formula & space group & case & theory & remark & result & expt. \\
\hline
MgSn & Pm$\bar{3}$m, cubic & lattice fixed to that of InSn & LDA+SOC & - & density of states within about 0.2 eV of the Fermi energy 0.520 states/eV per atom & - \\
AlB2-type chromium diboride & - & - & SCAN & - & density of states within about 0.2 eV of the Fermi energy 0.377 states/eV per atom; Fermi-surface average of v$_{F}$ 3.415 10⁵ m/s; spin polarization around the Fermi energy 66.23 %; largest single-site spin moment (m$_{max}$) 2.185 Bohr magnetons & ordered moment = 0.5 μB (hexagonal C32 (AlB2-type), single crystal, for Cr, neutron scattering) \\
palladium trifluoride & R$\bar{3}$c, rhombohedral & - & r²SCAN+SOC & - & density of states within about 0.2 eV of the Fermi energy 0.564 states/eV per atom & - \\
In2AlP3 & P-3m1 & -2% biaxial strain in the (0001) plane & vdW-DF3-opt2 & - & density of states within about 0.2 eV of the Fermi energy 0.505 states/eV per atom; strain energy 6.809 meV atom⁻¹; average in-plane stress (tensile positive) -2.753 GPa & - \\
Mo2GaC MAX phase & P63/mmc & - & HSE06 & - & density of states within about 0.2 eV of the Fermi energy 0.449 states/eV per atom & - \\
MoPtGe & P21/m & - & r2SCAN & - & density of states within about 0.2 eV of the Fermi energy 0.613 states/eV per atom; arithmetic mean of the Voigt and Reuss shear moduli 53.57 GPa; Young's modulus E in the Hill approximation 147.8 GPa; Voigt-Reuss-Hill Poisson ratio ν$_{VRH}$ 0.380; polycrystalline longitudinal elastic wave velocity v$_{l}$ 4.601 km/s; aggregate shear-wave velocity V$_{S}$ 2.027 km/s & - \\
AlZr$_{6}$Sn & P$\bar{6}$m2, hexagonal & lattice fixed to that of MgZr$_{6}$Sn & HSE06 & - & density of states within about 0.2 eV of the Fermi energy 0.456 states/eV per atom & - \\
Ti$_{3}$Ru$_{4}$Ir & R$\bar{3}$m, rhombohedral & - & SCAN & - & density of states within about 0.2 eV of the Fermi energy 0.766 states/eV per atom & - \\
Fe3CoPd2 & P4/mmm & - & r2SCAN & - & density of states within about 0.2 eV of the Fermi energy 0.525 states/eV per atom; spin polarization around the Fermi energy -55.59 %; arithmetic mean of the Voigt and Reuss shear moduli 75.91 GPa; Young's modulus E in the Hill approximation 199.8 GPa; elastic stiffness coefficient c$_{11}$ 298.3 GPa; elastic stiffness coefficient c$_{12}$ 82.27 GPa & - \\
YRu$_{2}$P$_{2}$ & I4/mmm, tetragonal & - & r²SCAN+SOC & - & density of states within about 0.2 eV of the Fermi energy 0.359 states/eV per atom & - \\
TaZnBi & I4/mmm, tetragonal & - & HISS+SOC & - & density of states within about 0.2 eV of the Fermi energy 0.326 states/eV per atom & - \\
Ta$_{2}$NbRuN$_{4}$ & Pmm2, orthorhombic & - & PBEsol & - & density of states within about 0.2 eV of the Fermi energy 0.392 states/eV per atom & - \\
WHfGe2Si2 & #99 & fixed NbWGe2Si2 cell & revTPSS & - & density of states within about 0.2 eV of the Fermi energy 0.285 states/eV per atom & - \\
Cu$_2$MgAu & P4/mmm & - & HSE06 & - & density of states within about 0.2 eV of the Fermi energy 0.240 states/eV per atom; Fermi-surface average of v$_{F}$ 12.65 10⁵ m/s; arithmetic mean of the Voigt and Reuss shear moduli 40.20 GPa; Young's modulus E in the Hill approximation 106.7 GPa; elastic stiffness coefficient c$_{11}$ 135.4 GPa; elastic stiffness coefficient c$_{12}$ 94.55 GPa & - \\
TiPtAl & P6$_{3}$/mmc, hexagonal & +1.2% [11$\bar{2}$0] uniaxial strain & r²SCAN+SOC & - & density of states within about 0.2 eV of the Fermi energy 0.612 states/eV per atom & - \\
TiIrGe & P$\bar{6}$m2, hexagonal & -1.5% [0001] uniaxial strain & r2SCAN & - & density of states within about 0.2 eV of the Fermi energy 0.609 states/eV per atom; Fermi-surface average of v$_{F}$ 4.638 10⁵ m/s; strain energy 3.436 meV atom⁻¹; uniaxial normal stress (compression negative) -5.309 GPa & - \\
YZnGa2 & P4/mmm & - & r2SCAN & - & density of states within about 0.2 eV of the Fermi energy 0.270 states/eV per atom; Fermi-surface average of v$_{F}$ 9.149 10⁵ m/s; directionally averaged bare plasma frequency 5.807 eV; basal-plane Drude plasma energy ħω_p 5.721 eV; intraband plasma frequency ω$_{p}$ (E ∥ c) 5.976 eV; orientation-averaged ρλ product 14.45 10⁻¹⁶ Ω m² & - \\
Mg$_{2}$La$_{2}$Cu$_{2}$Si$_{3}$Ge & C2, monoclinic & - & vdW-DF2 & - & density of states within about 0.2 eV of the Fermi energy 0.462 states/eV per atom & - \\
NiAg2In4 & R-3m & - & PBEsol & - & density of states within about 0.2 eV of the Fermi energy 0.426 states/eV per atom & - \\
Sc$_{4}$NO$_{3}$ & Pm$\bar{3}$m, cubic & - & PBEsol & - & density of states within about 0.2 eV of the Fermi energy 0.312 states/eV per atom; arithmetic mean of the Voigt and Reuss shear moduli 139.8 GPa; Young's modulus E in the Hill approximation 340.8 GPa; elastic stiffness coefficient c$_{11}$ 442.6 GPa; elastic stiffness coefficient c$_{12}$ 81.15 GPa; elastic stiffness coefficient c$_{44}$ 117.7 GPa & - \\
NiSn & P2$_{1}$/m, monoclinic & lattice fixed to that of CuSn & r2SCAN & - & density of states within about 0.2 eV of the Fermi energy 0.651 states/eV per atom; Fermi-surface average of v$_{F}$ 5.448 10⁵ m/s & - \\
InTiGa$_{2}$ & P4/mmm, tetragonal & - & LDA & - & density of states within about 0.2 eV of the Fermi energy 0.616 states/eV per atom; Fermi-surface average of v$_{F}$ 5.155 10⁵ m/s; elastic stiffness coefficient c$_{11}$ 108.9 GPa; elastic stiffness coefficient c$_{12}$ 122.8 GPa; elastic stiffness coefficient c$_{13}$ 75.77 GPa; elastic stiffness coefficient c$_{33}$ 167.3 GPa & - \\
Ti$_{4}$NbCu$_{3}$ & P4/mmm, tetragonal & - & PBEsol & doubtful & density of states within about 0.2 eV of the Fermi energy 1.148 states/eV per atom & - \\
Sr$_{2}$ScAlO$_{6}$ & Fm$\bar{3}$m, cubic & - & HISS & - & density of states within about 0.2 eV of the Fermi energy 0.485 states/eV per atom & - \\